Simulation summary

compound	symmetry	case	method	result	experiment
GeLiMgNaO₄	C2/m, no. 12	(2+2) SL	SevenNet-0 (machine-learned potential)	isotropic shear modulus μ (Hill approximation) 60.02 GPa; E_VRH 149.6 GPa	-
MnCoAs2P2	P2/m	1 + 1 superlattice	SevenNet-0 (machine-learned potential)	isotropic shear modulus μ (Hill approximation) 45.07 GPa; E_VRH 124.0 GPa; highest zone-center phonon frequency of the computed cell 363.3 cm⁻¹; Poisson's ratio (Voigt–Reuss–Hill average) 0.376; polycrystalline longitudinal elastic wave velocity vl 6.028 km/s; shear sound speed (polycrystalline) 2.685 km/s	-
ordered Mo₀.₅W₀.₅O₃	Fm3̄m, no. 225	(1+1) SL	PET-OMAD-S (machine-learned potential)	isotropic shear modulus μ (Hill approximation) 118.5 GPa; E_VRH 302.2 GPa; Poisson's ratio (Voigt–Reuss–Hill average) 0.275; polycrystalline longitudinal elastic wave velocity vl 8.190 km/s; shear sound speed (polycrystalline) 4.564 km/s; ΘD (elastic) 632.2 K	-
zinc-blende AsGa	-	-	DFT (PBEsol)	isotropic shear modulus μ (Hill approximation) 42.07 GPa; E_VRH 104.7 GPa; elastic tensor component C11 107.4 GPa; elastic tensor component C12 48.66 GPa; elastic tensor component C44 53.52 GPa; Poisson's ratio (Voigt–Reuss–Hill average) 0.244	shear modulus 48.7 GPa, Young's modulus 119 GPa (single crystal), C11 119 GPa (cubic, 298 K), C12 53.8 GPa (zinc blende, 300 K), C44 60 GPa, Poisson's ratio 0.24
Co₂CuPt	P2/m, no. 10	-	EAM (force field)	isotropic shear modulus μ (Hill approximation) 53.64 GPa; E_VRH 146.4 GPa; highest zone-center phonon frequency of the computed cell 283.8 cm⁻¹; Poisson's ratio (Voigt–Reuss–Hill average) 0.365; polycrystalline longitudinal elastic wave velocity vl 4.380 km/s; shear sound speed (polycrystalline) 2.018 km/s	-
ordered Rb₀.₅K₀.₅NbO₃	P4mm, no. 99	(1+1) SL	MACE-MPA-0 (machine-learned potential)	isotropic shear modulus μ (Hill approximation) 21.86 GPa; E_VRH 55.84 GPa; elastic tensor component C11 167.3 GPa; elastic tensor component C12 40.54 GPa; elastic tensor component C13 33.76 GPa; elastic tensor component C33 22.11 GPa	-
AlCuNi	I4mm, no. 107	-	MACE-MPA-0 (machine-learned potential)	isotropic shear modulus μ (Hill approximation) 37.60 GPa; E_VRH 103.8 GPa; elastic tensor component C11 149.1 GPa; elastic tensor component C12 147.1 GPa; elastic tensor component C13 128.9 GPa; elastic tensor component C33 203.2 GPa	-
AlSb	F-43m	-	PET-OMAD-S (machine-learned potential)	isotropic shear modulus μ (Hill approximation) 29.40 GPa; E_VRH 73.12 GPa; elastic tensor component C11 74.40 GPa; elastic tensor component C12 34.00 GPa; elastic tensor component C44 37.82 GPa	shear modulus 33 GPa (polycrystal, 298 K), Young's modulus 79.4 GPa (zincblende, isotropic polycrystal average), C11 89.39 GPa (sphalerite, 300 K, ultrasonic wave propagation), C12 44.29 GPa (sphalerite, 300 K, ultrasonic wave propagation), C44 41.5 GPa (single crystal, 298 K, adiabatic)
ClCsI₂Sn	P4/mmm, no. 123	-	PET-OMat-S (machine-learned potential)	isotropic shear modulus μ (Hill approximation) 8.13 GPa; E_VRH 21.17 GPa; elastic tensor component C11 39.24 GPa; elastic tensor component C12 5.63 GPa; elastic tensor component C13 7.17 GPa; elastic tensor component C33 42.81 GPa	-
GePtSiTi	Pm, no. 6	(1+1) SL	PET-OMAD-S (machine-learned potential)	isotropic shear modulus μ (Hill approximation) 50.41 GPa; E_VRH 135.6 GPa; highest zone-center phonon frequency of the computed cell 370.5 cm⁻¹; Poisson's ratio (Voigt–Reuss–Hill average) 0.345; polycrystalline longitudinal elastic wave velocity vl 4.840 km/s; shear sound speed (polycrystalline) 2.355 km/s	-
BInP2	P-4m2	-	DFT (PBE)	isotropic shear modulus μ (Hill approximation) 55.15 GPa; E_VRH 138.1 GPa; elastic tensor component C11 169.8 GPa; elastic tensor component C12 32.19 GPa; elastic tensor component C13 61.76 GPa; elastic tensor component C33 192.2 GPa	-
ordered Ta₀.₅Nb₀.₅As₀.₅P₀.₅	Pmn2₁, no. 31	(2+2) SL	PET-OMat-S (machine-learned potential)	isotropic shear modulus μ (Hill approximation) 101.1 GPa; E_VRH 255.7 GPa	-
F₂NbS	P4/mmm, no. 123	-	PET-MAD-S 1.6 (machine-learned potential)	isotropic shear modulus μ (Hill approximation) 42.18 GPa; E_VRH 111.6 GPa; elastic tensor component C11 246.5 GPa; elastic tensor component C12 24.56 GPa; elastic tensor component C13 18.16 GPa; elastic tensor component C33 339.3 GPa	-
CrN₃TiV	P3̄m1, no. 164	-	PET-OMat-S (machine-learned potential)	isotropic shear modulus μ (Hill approximation) 135.8 GPa; E_VRH 347.2 GPa; elastic tensor component C11 455.8 GPa; elastic tensor component C12 165.6 GPa; elastic tensor component C13 185.6 GPa; elastic tensor component C33 367.5 GPa	-
zinc-blende GaSb	F4̄3m, no. 216	-	PET-OMat-S (machine-learned potential)	isotropic shear modulus μ (Hill approximation) 30.32 GPa; E_VRH 74.48 GPa; elastic tensor component C11 74.48 GPa; elastic tensor component C12 31.29 GPa; elastic tensor component C44 38.05 GPa; Poisson's ratio (Voigt–Reuss–Hill average) 0.228	shear modulus 34.2 GPa (isotropic average of measured elastic constants), Young's modulus 76 GPa (cubic, 298 K), C11 88.4 GPa (at 298 K, from ultrasonic wave velocities), C12 40.4 GPa (cubic, 298 K), C44 43.22 GPa (cubic), Poisson's ratio 0.3 (sphalerite)
Al2AsP	R3m	1 + 1 superlattice	GFN1-xTB (tight binding)	isotropic shear modulus μ (Hill approximation) 33.57 GPa; E_VRH 86.61 GPa; Poisson's ratio (Voigt–Reuss–Hill average) 0.290; Vickers hardness (empirical model) 5.069 GPa; polycrystalline longitudinal elastic wave velocity vl 6.056 km/s; shear sound speed (polycrystalline) 3.294 km/s	-